## C1 Ga2 Sc6 (Fm-3m, cubic), cell parameters taken from Sc6Ga2O
LDA results
remark: doubtful: the average over energy may be far from the value at the Fermi level itself, and can even change the other way
density of states within about 0.2 eV of the Fermi energy: 0.695 states/eV per atom

## C5 Mo1 Si3 Ti1 (P3m1, trigonal)
PET-OMat-S (machine-learned potential) results
B0: 186 GPa

## Al2In2N2PAs (P1)
CHGNet 0.3.0 (machine-learned potential) results
atomic volume: 18.2 Å³/atom

## C1 Ga1 Hf1 Nb1 (P63mc, hexagonal)
OFR2 results
remark: doubtful: it includes the strain energy of another functional's geometry
formation energy per atom: -0.76 eV/atom

## Co6 Lu1 Ti4 Zr1 (I4/mmm, tetragonal)
rMS-RPBEl results
computed VBM–CBM gap: 0.00 eV

## Ca1 Ga2 Ni1 Rh1 (I-4m2, tetragonal)
AM05 results
density of states within about 0.2 eV of the Fermi energy: 0.428 states/eV per atom

## Ni1 Pt1 Y2 (P4/mmm, tetragonal)
GGA-PBEsol results
atomic volume: 19.6 Å³/atom

## Cl1 Cs1 F6 (R-3m, rhombohedral)
LDA results
remark: doubtful
conduction-band effective mass: 1.89 m_e

## C1 N1 (Pnnm, orthorhombic), (010)-plane biaxial strain: -4.5%
optB88-vdW results
remark: without LO-TO splitting
top zone-centre optical mode: 1446 cm-1
observed: unstrained C1 N1 (Pbca): highest zone-centre phonon = 2340 cm⁻¹ (20 K, Raman spectroscopy)

## C2 In1 Nb4 O1 (P-6m2, hexagonal)
r2SCAN-L results
density of states within about 0.2 eV of the Fermi energy: 0.406 states/eV per atom

## Al1 Co3 Pt2 (P2/m, monoclinic)
AM05 results
computed VBM–CBM gap: 0.00 eV

## Cs1 O2 Tl1 (R-3m, rhombohedral), (0001)-plane biaxial strain: -0.75%
M05 results
computed VBM–CBM gap: 3.40 eV

## Al1 Ga3 La4 (Cm, monoclinic), (001) in-plane biaxial strain of +2%, no out-of-plane cell relaxation
r²SCAN results
computed VBM–CBM gap: 0.00 eV

## ZrSi2O6 (C2/m)
GGA-PBEsol results
ε(0): 33.5

## Ag2 Ca1 S1 Se3 Si1 (P1, triclinic)
LDA results
remark: doubtful: it relaxed to a cell whose proportions differ from the given one's by over 8%
formation energy per atom: -0.72 eV/atom

## N1 Ti2 (P-3m1, trigonal)
MACE-MPA-0 (machine-learned potential) results
remark: without LO-TO splitting
top zone-centre optical mode: 496 cm-1

## Ag1 Ba1 S3 Y1 (Cmcm, orthorhombic)
LDA results
remark: without LO-TO splitting
top zone-centre optical mode: 298 cm-1

## Al4 As4 Mg1 Se1 (R3m, rhombohedral)
GGA-PBEsol results
conduction-band effective mass: 0.34 m_e

## Cd1 K2 Si1 Te4 (I-42m, tetragonal), shear strain of +1.2% between the [110] and [001] directions
HLE17 results
computed direct band gap: 1.579 eV

## In2Ga2BN5 (I-4m2)
r²SCAN results
atomic volume: 11.6 Å³/atom

## LaH2I (R-3m), +4.5% shear strain between [11-20] and [1-100]
r2SCAN+D3(BJ) results
mean NN distance: 2.592 Å
minimum first-shell coordination distance d_min of H: 2.353 Å
first-shell H bond distance (max.): 2.829 Å

## MoPt2-type WPt2, uniaxial strain ε = -1.5% along [100]
r²SCAN results
remark: without LO-TO splitting
top zone-centre optical mode: 188 cm-1

## Pb5 S4 Te1 (I-4m2, tetragonal)
HSE results
atomic volume: 38.1 Å³/atom

## Au1 Cd2 Zn3 (R-3m, rhombohedral)
GGA-PBEsol results
remark: without LO-TO splitting
top zone-centre optical mode: 270 cm-1

## B2 O4 Pd1 (C2/c, monoclinic)
GGA-PBEsol results
frequency of the lowest Γ-point optical mode (negative values denote imaginary frequencies): 140.3 cm-1

## Ba3 Cu2 O5 S2 Sc2 (I4/mmm, tetragonal), uniaxial strain ε = -0.75% along [001]
r2SCAN50 results
computed VBM–CBM gap: 5.90 eV
observed: unstrained Ba3 Cu2 O5 S2 Sc2 (I4/mmm): band gap = 3.27 eV (powder, diffuse reflectance)

## C1 N1 Na1 O1 (R3m, rhombohedral), at 2.5 gigapascals
GGA-PBEsol results
hole eff. mass (directional harmonic avg.): 2.187 m_e

## Ag2 Ga4 Hg1 Y2 Zn1 (C222, orthorhombic)
LDA results
density of states within about 0.2 eV of the Fermi energy: 0.328 states/eV per atom

## As4 Ge1 Hg2 Sn1 (I-4, tetragonal)
GGA-PBEsol results
stiffness matrix element C44: 35.05 GPa
VRH Poisson's ratio: 0.305
longitudinal sound velocity vl (polycrystalline): 3.651 km s⁻¹
polycrystalline shear wave velocity: 1.935 km s⁻¹
Debye temperature derived from elastic moduli: 215.7 K

## N (P-1, triclinic), at 2 gigapascals
HSE06+D3 results
atomic volume: 16.5 Å³/atom

## Ba1 O1 Po1 Zn1 (P63mc, hexagonal)
r²SCAN results
conduction-band effective mass: 0.13 m_e

## Ca1 Li2 Rb2 Se4 Zn1 (C222, orthorhombic), shear strain of +3.38% between the [010] and [001] directions
r²SCAN results
strain-induced change in total energy: 0.593 meV atom⁻¹
shear stress: 0.204 GPa